{"compound": "In2LiPd", "space_group": "#225", "method": "DFT-r2SCAN", "pressure derivative of the highest mode frequency [cm-1/GPa]": 6.8, "mode Grüneisen parameter of the highest-frequency phonon": 1.71, "lowest mode Grüneisen parameter γi, excluding modes below 50 cm-1": 1.71, "volumetric elastic modulus [GPa]": 79}
{"compound": "Fe3O4", "space_group": "#63", "experiment": "Fe3O4 (cubic inverse spinel, Fd-3m): bulk modulus 184 GPa (300 K, X-ray diffraction in diamond anvil cell)", "method": "r2SCAN+U", "pressure derivative of the highest mode frequency [cm-1/GPa]": 3.3, "mode Grüneisen parameter of the highest-frequency phonon": 1.06, "lowest mode Grüneisen parameter γi, excluding modes below 50 cm-1": 0.88, "volumetric elastic modulus [GPa]": 196}